Compound	Symmetry	Case	Method	Calculated minimum direct band gap [eV]	observed
MgSn$_{3}$O$_{4}$	Pmm2	ultrathin sheet, 1L nanosheet	DFT (LDA)	2.789	-
ordered Cd$_{0.5}$Zn$_{0.5}$PS$_{3}$	C2	ultrathin sheet, 1L nanosheet	DFT-HSE06	3.722	-
CdZnTe2	P3m1	(11-20) surface, 6.6 Å film	PBE0@PBE	3.373	-
corundum-type In$_{2}$O$_{3}$(0001) surface	R$\bar{3}$c	slab thickness = 7.3 Å	HSE06@PBE	3.014	bulk In2O3 (Ia-3): band gap = 2.7 eV
Cd2ZnSeTe2	Imm2	-	PBE0@PBE	2.005	-
4H-SnS$_{2}$	-	-	PBE0@PBE	2.919	SnS2 (CdI2 type (C6), P-3m1): smallest direct gap = 2.88 eV (direct transition, optical absorption)
Li$_{2}$HfF$_{6}$(11$\bar{2}$0) surface	P$\bar{3}$1m	slab thickness = 7.5 Å	HSE06@PBE	6.787	-
GeSiO4	Pmn21	(100) surface, 7.0 Å film	HSE06@PBE	2.841	-
Pb$_{6}$S$_{5}$Se(10$\bar{1}$0) surface	P$\bar{3}$m1	slab thickness = 7.4 Å	DFT-PBEsol	1.024	-
GaS	R$\bar{3}$m	-	PBE+D3(BJ)	1.433	GaS (3-layer polytype, R-3m): band gap = 2.55 eV (film, room-temperature photoluminescence)
ordered In$_{0.5}$Ga$_{0.5}$N(11$\bar{2}$0) surface	P3m1	slab thickness = 5.0 Å	PBE+D4	0.637	In0.5Ga0.5N (alloy, wurtzite, P63mc): band gap = 1.75 eV (film, 295 K, optical absorption)
layered hexagonal AlN	P63/mmc	-	DFT (LDA)	3.247	AlN (F-43m): smallest direct gap = 5.93 eV (film, spectroscopic ellipsometry)